First-principles data

HSE06 hybrid DFT run on Si2GeP3, sheet finished: ionization potential = 6.23 eV
rSCAN run on AlB2P2Sb in P3m1, #156 finished: calculated band gap Eg = 0.57 eV
Stillinger-Weber (force field) run on Cd3HgTeS3 in Cm finished: Hill shear modulus = 29.96 GPa, E_VRH = 76.48 GPa, highest Γ-point phonon frequency of the simulation cell = 361.4 1/cm, mixing energy relative to Cd3HgTe4 and Cd3HgS4 in the Cm structure = 34.15 meV per atom, Poisson's ratio (Voigt–Reuss–Hill average) = 0.276, longitudinal wave velocity of the polycrystalline aggregate = 4.065 km s⁻¹
WC run on KSrNbPO6 in F-43m, #216, Ta on the Nb site, 1/4 substitution (remark: doubtful: it includes the strain energy of another functional's geometry) finished: substitution energy E_sub = -0.14 eV
DFT-LDA run on SnSi2Ge3 in P3m1, #156, neutral Sn vacancy, 24-atom supercell finished: density of states N(E) averaged over approximately EF ± 0.4 eV = 0.248 states/eV per atom
DFT (PBE) run on (010)-oriented ordered W0.5Mo0.5Si2 surface in Cmmm, #65, d_slab = 15.6 Å finished: vacuum work function = 4.46 eV
DFT (PBEsol) run on BaSeO3 in P21/m, #11 finished: static dielectric constant ε0 = 10.6
PBE0@PBE run on tetradymite-type Bi2Se2Te, freestanding sheet, 3 layers thick finished: calculated smallest direct gap = 1.606 eV [lab value: bulk Bi2Se2Te (alloy, R-3m): band gap = 0.25 eV (ARPES at 10-80 K)]